Crystal & Space group & System & Theory & Calculated band gap [eV] & expt. \\
\hline
tetragonal ordered Cd0.5Zn0.5Se & P-4m2 & (001) biaxial strain, ε = -1% & HSE06 & 1.81 & unstrained Cd0.5Zn0.5Se (alloy, F-43m): band gap = 2.1 eV (experimental value quoted from Adachi's 2009 compilation) \\
ZnSc2In & Cmcm & - & HSEsol & 0.00 & - \\
rhombohedral ordered Ga0.4Al0.6N & R3m & - & r2SCAN & 3.39 & Ga0.4Al0.6N (alloy, wurtzite, P63mc): band gap = 4.72 eV (film, 295 K, optical transmission) \\
BaSe3 & P-421m & at 1.5 GPa & ωB97X & 6.68 & BaSe3 (P-421m) at ambient pressure: band gap = 1.6 eV (powder, optical absorption edge) \\
CdI2-type silicon(IV) sulfide & P-3m1 & at p = 3 GPa & LDA (VWN) & 1.02 & - \\
rhombohedral PbBi2HfO6 & R3 & - & HSEsol & 3.16 & - \\
BaAlGeF & P4/nmm & - & revTPSS & 0.00 & - \\
monoclinic lead dichloride (PbCl2) & P21/m & - & HSE06 & 4.32 & PbCl2 (orthorhombic, Pnma): band gap = 4.86 eV (5 K, from n=1 and n=2 excitons, assumed hydrogenic, exciton series) \\
tetragonal lithium aluminum ditelluride (LiAlTe2) & I-42d & - & MS2 & 2.74 & - \\
monoclinic K2HSI & P21/m & - & revTPSS & 3.90 & - \\
monoclinic ordered Ga0.25Al0.75Sb & Pm & - & mBJ & 1.14 & - \\
RbK3Na4S4 & I4mm & +5.4% shear strain between [100] and [001] & TASK & 5.45 & - \\
2H-tungsten(IV) telluride & - & -1% uniaxial strain parallel to [0001] & r2SCANh & 1.36 & WTe2 (1T' monolayer, Pmn21): band gap = 0.06 eV (monolayer, film, ARPES) \\
orthorhombic NbCoMo4 & Cmm2 & +2.4% biaxial strain in (001), no Poisson relaxation & LDA & 0.00 & - \\
tetragonal Ga7P2As2Sb3 & I-4m2 & at the lattice parameters of In7P2As2Sb3 & LC-ωPBE+SOC & 3.06 & - \\
tetragonal ordered Ta0.5Nb2.5Si & P-4m2 & - & r2SCAN & 0.00 & - \\
SnPbSe2 & P63mc & - & DD-r2SCANH & 1.01 & - \\
orthorhombic AgGe & Cmcm & - & r2SCAN & 0.00 & - \\
hexagonal Nb4ZnGeC2 & P-6m2 & at the lattice parameters of Nb4AlGeC2 & HSE06 & 0.00 & - \\
Ag2GeTe2S & Cmc21 & at 1 GPa & B1WC & 0.78 & - \\
delta-AuSn & P63/mmc & -1% uniaxial strain along [0001] & HSE12 & 0.00 & unstrained AuSn (B8_1, P63/mmc): band gap = 0 eV (a metal, no gap) \\
hexagonal Cu6MgAl & P-6m2 & - & r2SCAN+D4 & 0.00 & - \\
hexagonal MnIn & P6/mmm & +1% uniaxial strain parallel to [11-20] & PBEsol+DMFT & 0.00 & - \\
tetragonal Al3NAs2 & I-4m2 & (001) biaxial strain, ε = +4.5% & revM11 & 6.24 & - \\